SiC (space group No. 58), under 9 GPa pressure by LDA -> volume 10.2 Å³/atom [experimental value: SiC (R3m) at ambient pressure: volume 10.35 Å³/atom (diffraction)]
ZnAu (space group No. 166), superlattice with a 1 + 1 repeat by PET-OMat-S (machine-learned potential) -> volume 16.6 Å³/atom [experimental value: ZnAu (Pm-3m): volume 15.58 Å³/atom (diffraction)]